Simulation summary

discandium carbide (Fd-3m)
functional: PET-OMAD-S (machine-learned potential)
cell volume per atom: 17 Å^3/atom

Au2PdCuIn2 (P-4m2)
functional: r2SCAN-L
cell volume per atom: 21 Å^3/atom

Cr1 Nb3 (P4/mmm)
functional: r2SCAN meta-GGA
cell volume per atom: 16 Å^3/atom

Ge1 La2 Ni3 (P-6m2), ε_biax = +1% in the (0001) plane
functional: HSE06 hybrid DFT
cell volume per atom: 20 Å^3/atom

Cd1 Cl2 H2 Mg1 O2 (P3m1)
functional: DFT (PBEsol)
cell volume per atom: 14 Å^3/atom

Cd1 La3 O1 (Pm-3m), ε_[110] = -1%, uniaxial
functional: HSE06 hybrid DFT
cell volume per atom: 26 Å^3/atom

zinc monoselenide (Fm-3m), ε_biax = +3% in the (001) plane
functional: r2SCAN meta-GGA
cell volume per atom: 19 Å^3/atom
measured: unstrained ZnSe (F-43m): volume = 22.55 Å³/atom (diffraction)

As2 Co1 Mn1 Sr1 (F222)
functional: DFT (PBEsol)
cell volume per atom: 18 Å^3/atom